Calculated properties

r2SCAN predicts that W7Re (P-4m2) (remark: doubtful) has an electronic density of states near the Fermi level (within about 0.2 eV) of 0.461 states/eV per atom.
PET-MAD-S 1.6 (machine-learned potential) predicts that Sc2AlN3 (P-3m1) (-1% uniaxial strain along [11-20]) has a volume per atom of 10 Å³ per atom.
PBE gives ordered Zr₀.₂₅Ti₀.₇₅O₂ (#115) an a-axis length of 3.860 Å, a lattice constant c of 9.980 Å, a crystal density of 4.051 g/cc, an avg. NN distance rNN of 1.981 Å, a shortest center-to-vertex distance in the Zr coordination polyhedron of 2.026 Å and a longest Zr–X distance (X = first-shell neighbor) of 2.210 Å.
AM05 gives rhombohedral BaTiO3 (R3m) (-1% biaxial strain in the (0001) plane) a harmonic average of the effective mass of holes over crystal directions of 1.165 m_e, a strain energy of 2.850 meV/atom and an average of the two in-plane principal stresses (tension taken as positive) of -3.302 GPa.
PBE gives Ta₂CSi (#59) (at a pressure of 3 GPa) a volume per atom of 14 Å³ per atom.
RPBE gives TaNb₂P₃ (#139) (remark: doubtful: it includes the strain energy of another functional's geometry) a formation enthalpy of -0.6 eV per atom.
Experimentally, ZnO (wurtzite, P63mc) at ambient pressure has a band gap of 3.37 eV. GW (G₀W₀@PBE) gives zincite (zinc(II) oxide) (at a pressure of 8 GPa) a theoretical minimum direct band gap of 2.183 eV.
As measured, ZnGeAs2 (chalcopyrite, I-42d) has a band gap of 1.15 eV (at Γ). HSE06+D3(BJ) gives zinc germanium arsenide (#33) a theoretical energy band gap of 0.8 eV.
PBE predicts that W₂Mo₅N₇ (#187) ((0001) biaxial strain, ε = -0.75%) has an a-axis length of 2.853 Å, a lattice constant c of 20.17 Å, a crystal density of 11.04 g/cc, an avg. NN distance rNN of 2.175 Å, a shortest center-to-vertex distance in the Mo coordination polyhedron of 2.177 Å and a longest Mo–X distance (X = first-shell neighbor) of 2.235 Å.
HSE06@PBE predicts that Au₂PbS₃ (#9) (uniaxial [010] strain of -0.5%) has a theoretical energy band gap of 0.9 eV.
HSE06@PBE gives a sheet of Sb2Te3 (+2% uniaxial strain in its plane, at right angles to a shortest lattice vector) a theoretical minimum direct band gap of 1.155 eV.
SevenNet-l3i5 (machine-learned potential) gives ordered Mg₀.₇₅Cd₀.₂₅O (#8) (at a pressure of 6 GPa) a volume per atom of 12 Å³ per atom.
PBEsol predicts that ordered Mg₀.₈₇₅Zn₀.₁₂₅O (#65) (remark: without LO-TO splitting) has a highest optical phonon frequency at Γ of 574 cm⁻¹.
LDA predicts that MnFe (#129) ((001) biaxial strain, ε = -1.5%) has an electronic density of states near the Fermi level (within about 0.2 eV) of 1.448 states/eV per atom, a mean Fermi speed of 2.154 10⁵ m/s, a DOS spin polarization near EF of 34.18 % and a largest local spin magnetic moment μ_spin of 2.014 Bohr magnetons.
PBEsol gives Ti₂VTa₂C₅ (#166) ((0001) biaxial strain, ε = +0.75%) a volume per atom of 10 Å³ per atom.
When unstrained NiSi (Pnma) is measured, the band gap is 0 eV (a metal, no gap). LDA gives MnP-type nickel monosilicide ((100) biaxial strain, ε = -1.5%) a theoretical energy band gap of 0.0 eV.